Computed values

| Crystal | Symmetry | Theory | Atomic volume [Å3/atom] | observed |
|---|---|---|---|---|
| PdSe2 | Pa-3 | MACE-MPA-0 (machine-learned potential) | 20.4 | PdSe2 (Pbca): volume = 21.20 Å³/atom (diffraction) |
| Sc6GaTe2 | P-62m | r2SCAN | 22.5 | - |
| theta-Al2Cu | I4/mcm | PBEsol | 14.5 | volume = 14.96 Å³/atom (diffraction) |
| trigonal MoGaSi | No. 153 | PBE | 14.5 | - |
| hexagonal YGa2 | No. 191 | PBE | 21.1 | volume = 21.05 Å³/atom (diffraction) |
| defect chalcopyrite CdIn2Se4 | I-4 | PBE | 30.4 | - |
| monoclinic ordered ZrGe0.5Si0.5O4 | No. 10 | rigid-ion Morse (force field) | 10.8 | - |
| tetragonal W2CrReO12 | No. 139 | PET-OMat-S (machine-learned potential) | 13.9 | - |